r2SCAN meta-GGA predicts that Sr4CdO5 (R-3m, rhombohedral) has a volume of 16.2 Å³/atom.
r2SCAN meta-GGA predicts that Zr5TaC6 (C2/m, monoclinic) has a volume of 12.7 Å³/atom.
r2SCAN+rVV10 predicts that Y4AsTe3 (Cmmm) has a volume of 27.9 Å³/atom.
r2SCAN meta-GGA gives beta-NiZn (Pm-3m, cubic) (NM calculation) a volume of 11.6 Å³/atom. Experimentally, NiZn (Pm-3m) has a volume of 12.30 Å³/atom (diffraction).
r2SCANh gives Y17Zr6TiO36 (P1, triclinic) a volume of 14.2 Å³/atom.
r2SCAN meta-GGA gives TiNiIr (P63/mmc) a volume of 13.2 Å³/atom.
r2SCAN0 predicts that Ca16CoSi7O32 (P1) has a volume of 12.2 Å³/atom.
r2SCAN meta-GGA predicts that LiRuIn2 (Fm-3m) has a volume of 16.9 Å³/atom. In the lab, it shows a volume of 16.69 Å³/atom (diffraction).
r2SCAN meta-GGA predicts that Heusler Ru2FeSi has a volume of 12.7 Å³/atom.
r2SCAN meta-GGA predicts that Cr3N (C222_1, orthorhombic) has a volume of 11.5 Å³/atom.
r2SCAN+rVV10 gives Bi8Ge7MoTe20 (Cm, monoclinic) a volume of 31.0 Å³/atom.
r2SCAN meta-GGA predicts that ordered Ba0.5Ca0.5O2 (P4/mmm, tetragonal) has a volume of 14.6 Å³/atom.
r2SCAN meta-GGA gives Co3Os (Fm-3m, cubic) a volume of 12.2 Å³/atom.
r2SCAN+rVV10 gives NaAlTe2 (I-42d, tetragonal) a volume of 33.1 Å³/atom.
r2SCAN+rVV10 gives In3AlP4 (P-43m) a volume of 24.1 Å³/atom.
r2SCAN+rVV10 predicts that FeSn15Te16 (Fmm2) has a volume of 31.2 Å³/atom.